Computed values

* B8P2As2Bi3Sb (Pm): HSE06 V/N 15.9 Å^3/atom
* Zr2CoGa3 (P63/mmc): GGA-PBEsol V/N 15.6 Å^3/atom
* AgSn (P63/mmc): r²SCAN V/N 23.2 Å^3/atom
* NbCuTe2 (P21/m): r²SCAN V/N 22.7 Å^3/atom
* CdZn2O3 (I-4m2): r²SCAN+D4 V/N 13.0 Å^3/atom
* Hf4AlP (P4/mcc): PET-OMAD-S (machine-learned potential) V/N 18.5 Å^3/atom
* Hf2Zr2Nb3N7 (C2/m): GGA-PBEsol V/N 11.1 Å^3/atom
* ZrZn2Al5 (P-1): HSE06 V/N 17.1 Å^3/atom
* BaPtGaPbGe (Aem2): r²SCAN V/N 24.4 Å^3/atom
* PbSnS2 (Pmmn): PET-OMAD-S (machine-learned potential) V/N 24.6 Å^3/atom
* Sc5GeTe4 (I4/m): r²SCAN V/N 24.7 Å^3/atom
* Fe2Pt3 (Fdd2): MEAM (force field) V/N 13.8 Å^3/atom
* NpBr3 (neptunium tribromide) (P63/m): PET-OMat-S (machine-learned potential) V/N 30.7 Å^3/atom [expt.: volume 29.73 Å³/atom (diffraction)]
* ScAl2N3 (Cm): PET-OMAD-S (machine-learned potential) V/N 11.6 Å^3/atom
* Ca4Bi3SbO14 (C2/m): SevenNet-0 (machine-learned potential) V/N 14.4 Å^3/atom
* K3H2F (P-3m1): HISS V/N 21.1 Å^3/atom
* HfZr3Co4Zn2 (C2): r²SCAN V/N 15.5 Å^3/atom
* LaFI2 (P63/mmc): HSE06+D3 V/N 31.9 Å^3/atom
* CsRb3Cd4O2Se4 (P1): r²SCAN V/N 28.1 Å^3/atom
* InGaAl8As4Sb6 (Pm): PET-MAD-S 1.6 (machine-learned potential) V/N 27.2 Å^3/atom
* Pt4NiPd3Ge4 (I-42m): GGA-PBEsol V/N 14.8 Å^3/atom
* double hexagonal close-packed iron monohydride: MACE-MPA-0 (machine-learned potential) V/N 6.6 Å^3/atom
* Pd3Sn4 (R-3m): SevenNet-0 (machine-learned potential) V/N 21.8 Å^3/atom
* full-Heusler DyPd2Pb: PBEsol+U V/N 19.8 Å^3/atom
* Sr2Ag2In (C2/c): PET-MAD-S 1.6 (machine-learned potential) V/N 28.5 Å^3/atom
* Y2C3N6 (C2/m): r²SCAN V/N 12.7 Å^3/atom
* Ca2Co2CuO5 (Amm2): r²SCAN V/N 11.8 Å^3/atom
* Cr4Fe8AlGa3 (P-43m): r²SCAN V/N 12.6 Å^3/atom
* Lu2Ge2O7 (lutetium pyrogermanate) (C2/m): HSE06 V/N 13.7 Å^3/atom [expt.: Lu2Ge2O7 (P41212): volume 12.43 Å³/atom (diffraction)]
* ZnHfN2 (R-3m): r²SCAN V/N 13.7 Å^3/atom
* Mg4Cd6Se3STe6 (C2): r²SCAN V/N 31.6 Å^3/atom
* Pb2Hg2SeS3 (P3m1): PET-MAD-S 1.6 (machine-learned potential) V/N 27.7 Å^3/atom